In experiments on BaAu (Pnma), the volume is 32.83 Å³/atom (diffraction). With hybrid DFT (HSE06), we obtain for BaAu in P63/mmc a V/N of 36 Å^3/atom.

Calculations on CdZnHg4Se4Te2 in Cm, monoclinic (under 4 GPa) with DFT-PBEsol yield a V/N of 27 Å^3/atom.

Calculations on B3N2As in I-4m2 with DFT-PBEsol yield a V/N of 8 Å^3/atom.

With MACE-MPA-0 (machine-learned potential), we obtain for ScCuTe2 in P-421m, tetragonal a V/N of 25 Å^3/atom.

With hybrid DFT (HSE06), we obtain for Ba3MoO6 in C2/m a V/N of 17 Å^3/atom.

Calculations on Sc2B3N5 in Imm2, orthorhombic with MACE-MPA-0 (machine-learned potential) yield a V/N of 8 Å^3/atom.

Calculations on Al4NAs2P in I-4, tetragonal with hybrid DFT (HSE06) yield a V/N of 18 Å^3/atom.

Experimentally, unstrained Ta2O5 (Pmmm) has a volume of 12.73 Å³/atom (diffraction). With PET-OMAD-S (machine-learned potential), we obtain for tantalum(V) oxide in Pmmn, orthorhombic (-1.6% isotropic strain within the (100) plane) a V/N of 13 Å^3/atom.